Simulation summary

ZrVTe4 (P2/m), sheet, 2 layers by r2SCAN+rVV10 -> maximum local spin moment 1.816 Bohr magnetons
Sn5S6 (C2/m), (010) surface, 16.9 Å film by BEEF-vdW -> surface formation energy 0.48 J/m^2
Y$_9$ZnGa$_2$ (No. 65) by PBEsol -> incompressibility 49 GPa
MgGeF$_4$ (No. 1), ultrathin sheet, 1-layer by HSEsol -> calculated band gap 6.74 eV
Y$_2$TaNbN$_4$O$_2$ (No. 5) by vdW-DF2 -> E$_f$ -2.09 eV atom⁻¹
MnAl5 (P6322) by PBEsol (remark: without LO-TO splitting) -> highest-frequency Γ mode without LO–TO splitting 442 cm-1
PtNiGe$_2$ (No. 11) by MS-PBEl -> mean density of states in a window of roughly ±0.4 eV centred on E$_F$ 0.344 states/eV per atom
FeBi$_2$F$_8$ (No. 12), V$_{\mathrm{F}}^{×}$ center (2-fold site), 33-site supercell by HISS (remark: doubtful) -> calculated widest band gap in the vicinity of the Fermi level 2.327 eV
NiVO4 (Imma), Ti substituting for V, 1 in 6 by PBEsol+DMFT -> largest local d moment surviving at long times in the paramagnet 0.800 Bohr magnetons, instantaneous d-shell moment (maximum over sites) 1.429 Bohr magnetons
Sc4PtAu3 (Pmmm), neutral Sc vacancy (next to 8 Au), 32-atom cell by r2SCAN -> mean density of states in a window of roughly ±0.4 eV centred on E$_F$ 0.637 states/eV per atom
ZnAs2 (Pna21) by PBEsol -> E$_f$ -0.10 eV atom⁻¹; vs experiment: ZnAs2 (P21/c): formation enthalpy = -73.61 kJ/mol (emf of a molten-salt cell)
Fr$_3$As (No. 194), (0001) face, t$_{film}$ = 22.7 Å by r2SCAN+D3(BJ)+SOC (remark: doubtful) -> WF 1.62 eV
Pt5NiCu6 (Immm) by PBEsol -> incompressibility 221 GPa
Nb$_5$GaSn$_2$ (No. 15), (100) face, t$_{film}$ = 10.6 Å by PBEsol -> WF 4.37 eV
NbSe$_2$Cl$_2$ (No. 2) by PBEsol+DMFT -> largest local d moment surviving at long times in the paramagnet 0.048 Bohr magnetons, instantaneous d-shell moment (maximum over sites) 1.580 Bohr magnetons
AcFBrI (No. 160) by LDA (VWN) -> effective mass of electrons 0.64 m_0
Sb2STe2 (R-3m), sheet, 2 layers by HISS -> calculated band gap 1.03 eV
Cu$_2$C$_2$N$_2$TeS (No. 6) by HSE06 -> effective mass of electrons 0.50 m_0
CaPd2Ag4 (I4/mmm), neutral Ag-on-Pd antisite, 28-atom cell by HISS -> mean density of states in a window of roughly ±0.4 eV centred on E$_F$ 0.241 states/eV per atom
Ti$_3$Fe$_2$Ga (No. 123), (110) face, t$_{film}$ = 4.1 Å by rMS-RPBEl (remark: doubtful: it includes the strain energy of another functional's geometry) -> surface formation energy 2.08 J/m^2
La2Ru2Ga2C (C2/m), (010) surface, 10.6 Å film by r2SCAN+SOC -> calculated band gap 0.00 eV
MgBeCd$_4$Zn$_2$Te$_8$ (No. 8) by HSE06 -> average nearest-neighbor distance around Mg (CN = 4) 2.812 angstrom, average nearest-neighbor distance around Be (CN = 4) 2.540 angstrom
BaPdSnSi$_2$ (No. 107), Pd$_{\mathrm{Si}}^{×}$ center, 25-site supercell by HSE06 -> mean density of states in a window of roughly ±0.4 eV centred on E$_F$ 0.314 states/eV per atom
NbAlC (No. 129) by PET-OMAD-S (machine-learned potential) -> minimum optical phonon frequency ω$_{min}$ at the Γ point (imaginary modes negative) 167.1 cm-1